CdGaAlSSe3 (P1)
functional: hybrid DFT (HSE06)
calculated band gap: 2.95 eV

In2SnTeO8 (Cmmm), at 2 GPa
functional: hybrid DFT (HSE06)
calculated band gap: 2.66 eV

orthorhombic GeS (Cmc21), lattice fixed to that of SnS
functional: hybrid DFT (HSE06)
calculated band gap: 2.22 eV
experiment: unstrained GeS (Pnma): band gap = 1.8 eV (300 K)

cubic MnFeAl2 (Fm-3m)
functional: HSE12s
calculated band gap: 0.00 eV

Zr4CdGa (I422), -1% uniaxial strain along [110]
functional: OFR2
calculated band gap: 0.00 eV

LaCu2Zn2B (P4/mmm)
functional: LAK
calculated band gap: 0.00 eV

trigonal Zn3S2Te (P3m1), biaxially strained by -1.5% in the (0001) plane
functional: hybrid DFT (HSE06)
calculated band gap: 1.20 eV

3R-AgInO2, biaxially strained by -1.6% in the (11-20) plane
functional: M08-SO
calculated band gap: 4.53 eV
experiment: unstrained AgInO2 (3-layer polytype, R-3m): band gap = 2.05 eV (powder, diffuse reflectance)

3R-NbSe2 (R3m)
functional: PBEsol+DMFT
calculated band gap: 0.00 eV
experiment: NbSe2 (P63/mmc): band gap = 0 eV (a metal, no gap)

2H-MoTe2 (P63/mmc), +2% uniaxial strain along [0001]
functional: hybrid DFT (HSE06)
calculated band gap: 1.27 eV
experiment: unstrained MoTe2 (2H, P63/mmc): band gap = 1.0 eV (bulk, indirect)

rutile-type ZrO2, biaxially strained by +1% in the (001) plane
functional: hybrid DFT (HSE06)
calculated band gap: 5.12 eV
experiment: unstrained ZrO2 (phase not stated): band gap = 5.8 eV

Y2TiInN (P4/mmm), on the lattice of Y2HfInN
functional: DFT (r2SCAN)
calculated band gap: 0.00 eV